| Crystal | Symmetry | Case | measured | Theory | Remark | Atomic volume [A^3/atom] |
|---|---|---|---|---|---|---|
| WMoO4 (tungsten molybdenum oxide) | No. 65 | at 8 GPa | - | PBE | - | 10.9 |
| MgCdSe2 (magnesium cadmium selenide) | No. 156 | - | - | PBE | - | 28.4 |
| hexagonal diamond tin | No. 194 | - | Sn (I41/amd): volume 27.05 Å³/atom (diffraction) | PBE | - | 37.3 |
| cubic SrTiO3 | Pm-3m | - | volume 11.91 Å³/atom (diffraction) | PET-OMat-S (machine-learned potential) | - | 12.3 |
| Cd3Zn3S5Se | No. 156 | - | - | r2SCAN | - | 23.0 |
| SiGe3O8 | No. 71 | at 4.5 GPa | - | PBEsol | - | 8.9 |
| Fe3CoMn3 intermetallic | No. 8 | - | - | PBEsol | doubtful | 10.0 |
| Al2InGaO6 (aluminum indium gallium oxide) | No. 146 | uniaxially strained by -0.8% along [11-20] | - | PET-OMAD-S+D3(BJ) (machine-learned potential) | - | 9.5 |
| MnPd intermetallic | No. 194 | - | MnPd (P4/mmm): volume 14.84 Å³/atom (diffraction) | MACE-MPA-0 (machine-learned potential) | not the ground state | 15.4 |
| orthorhombic barium indate | - | uniaxially strained by +1% along [001] | unstrained Ba2In2O5 (Ima2): volume 16.97 Å³/atom (diffraction) | MACE-MPA-0+D3(BJ) (machine-learned potential) | - | 17.5 |
| HgZnSSe | No. 156 | -0.8% (0001) biaxial strain | - | Stillinger-Weber (force field) | - | 23.7 |
| GeSi3 | No. 156 | - | - | PBEsol | - | 21.0 |
| Ti4V3MoN4 | Pmm2 | -3% biaxial strain in the (010) plane | - | PET-MAD-S 1.6 (machine-learned potential) | - | 11.2 |
| MnNi | Amm2 | - | MnNi (P4/mmm): volume 11.89 Å³/atom (diffraction) | MEAM (force field) | - | 11.7 |
| CdSnSSe | P4/mmm | at 4 GPa | - | LDA | - | 21.4 |
| Sn9Si7 (tin silicide) | No. 8 | +3.6% (001) biaxial strain | - | LDA | - | 27.6 |
| epsilon-FeSi | P213 | -4.5% uniaxial strain along [111] | - | vdW-DF2 | - | 11.4 |
| CaZn3O4 | R3m | - | - | SevenNet-l3i5 (machine-learned potential) | - | 13.6 |
| In2AlGaP3As | No. 38 | - | - | r2SCAN | - | 23.5 |
| W2MoSi6 (tungsten molybdenum silicide) | No. 21 | at 10 GPa | - | PET-OMat-S+D3(BJ) (machine-learned potential) | - | 12.6 |
| TaNbCN | No. 160 | - | - | PBEsol | - | 10.8 |
| SrCdPF | No. 129 | - | - | PBE | - | 20.7 |
| GeSc2S2Te2 | I-4m2 | - | - | PBEsol | - | 24.3 |
| Zn3Ge3P4F4 | Imm2 | - | - | PBE | - | 19.2 |
| Pt4GeSi3 | No. 36 | +1% (001) biaxial strain | - | PET-OMAD-S (machine-learned potential) | - | 15.3 |
| CSi5 | P3m1 | - | - | PET-MAD-S 1.6 (machine-learned potential) | - | 16.7 |
| Al4P2AsSb | Pmm2 | - | - | PBE | - | 23.6 |
| PdNi intermetallic | No. 166 | -2% (0001) biaxial strain | - | LDA | - | 12.1 |
| SnPb3Se2Te2 | No. 6 | - | - | rev-vdW-DF2 | - | 31.9 |
| Ga2Al3As5 (gallium aluminum arsenide) | No. 119 | at 6 GPa | - | CHGNet 0.3.0 (machine-learned potential) | - | 21.6 |
| α-quartz silica | - | +1% (0001) biaxial strain | unstrained SiO2 (P3221): volume 12.55 Å³/atom (diffraction) | non-SCC DFTB (tight binding) | - | 12.5 |
| InGa2Al2Sb5 (indium gallium aluminum antimonide) | No. 44 | -1% (100) biaxial strain | - | PBE+D3(BJ) | - | 30.1 |